Ba4 Bi1 O1 P1 (No. 107) by HSE -> calculated energy gap 1.15 eV
Bi2 O2 Te1 (No. 139) by r²SCAN (remark: doubtful: the gap is so narrow that the bands may be crossed or inverted) -> calculated energy gap 0.14 eV
γ-InSe (R3m), +1.12% shear strain between [1-100] and [11-20] by GW (G0W0 from r²SCAN) -> calculated energy gap 1.43 eV; vs experiment: unstrained InSe (γ, R3m): band gap 1.25 eV (single crystal, 298 K, PL peak energy, exfoliated multilayer flake about 20 nm thick, photoluminescence)
27R-SiC by HSEsol -> calculated energy gap 2.87 eV; vs experiment: SiC (phase not stated): band gap 2.3 eV (298 K, one of two polymorphs)
InB3Sb2As2 (Amm2) by OFR2 -> calculated energy gap 0.00 eV
NaTl3Br4 (Cmmm), +1% uniaxial strain along [010] by mTASK -> calculated energy gap 4.36 eV
CuPt-ordered InGaP2 by HSE -> calculated energy gap 1.52 eV; vs experiment: band gap 1.85 eV (CuPt-ordered, 298 K, ordered alloy, smallest gap observed)
Ca6Se3O2 (C2/m), -0.5% biaxial strain in the (001) plane by DFT-LDA -> calculated energy gap 0.00 eV
Cd1 In1 Sc1 Se3 (No. 63) by HSE (remark: doubtful: this method may have relaxed the cell to another structure than the given one) -> calculated energy gap 1.88 eV
Ag2 Cd1 Se1 Si1 Te3 (No. 8) by r²SCAN -> calculated energy gap 0.64 eV
Al3 Cu2 Rh1 (No. 164) by HSE -> calculated energy gap 0.00 eV
O6 Pb1 S1 Sr1 (No. 149) by HSE -> calculated energy gap 3.22 eV
Ti1 V4 W1 (No. 216), (001) biaxial strain, ε = -2% by HSE -> calculated energy gap 0.00 eV
As1 Pb1 Ti2 Zr2 (No. 107), at the lattice parameters of Zr2Ti2PbSb by vdW-DF-C09 -> calculated energy gap 0.00 eV
Sc2O (I41/amd) by HSE -> calculated energy gap 0.00 eV
As3 Ga3 Se2 Te4 (No. 2) by HSE -> calculated energy gap 0.00 eV
Pt2 S2 Se4 Zr1 (No. 156) by SCAN+rVV10 -> calculated energy gap 0.00 eV
Al1 In3 N2 P1 Sb1 (No. 8) by HSEsol+SOC -> calculated energy gap 0.00 eV
Al1 N2 Nb4 Ru1 (No. 187) by HSE -> calculated energy gap 0.00 eV
As2 Si1 Zn1 (No. 33) by r²SCAN -> calculated energy gap 1.33 eV; vs experiment: As2 Si1 Zn1 (chalcopyrite, I-42d): band gap 1.7 eV (298 K)
Ag1 In1 Mn1 S3 (No. 1), (001) biaxial strain, ε = +2% by r²SCAN -> calculated energy gap 1.02 eV
As1 Bi4 Ga3 In2 (No. 160) by HSE12s -> calculated energy gap 0.00 eV
Bi1 Br6 K1 Na2 (No. 146), (0001)-plane biaxial strain: +1.6%, cell clamped out of plane by revTPSS -> calculated energy gap 3.82 eV
Ba3 O5 Zn2 (No. 71) by HISS -> calculated energy gap 1.88 eV
I1 Li1 (No. 164) by DFT-LDA -> calculated energy gap 3.89 eV; vs experiment: I1 Li1 (Fm-3m): band gap 5.9 eV
Be1 O4 S1 (No. 82) by GW (G0W0 from PBEsol) -> calculated energy gap 10.30 eV
As1 Zn1 (No. 2) by mBEEF -> calculated energy gap 0.00 eV; vs experiment: As1 Zn1 (Pbca): band gap 0.9 eV (diffuse reflectance)
Al1 H1 K1 Sb1 (No. 160) by r²SCAN+SOC -> calculated energy gap 1.86 eV
La1 Pd1 Pt4 (No. 65), at the lattice parameters of LaPdNi4 by GGA-PBEsol -> calculated energy gap 0.00 eV
Sr2ScO4 (I4/mmm) by HSE -> calculated energy gap 0.00 eV
NbFeNiGa (I-4m2) by DFT-LDA -> calculated energy gap 0.00 eV
ScAlN2 (I41/amd) by HSE -> calculated energy gap 2.10 eV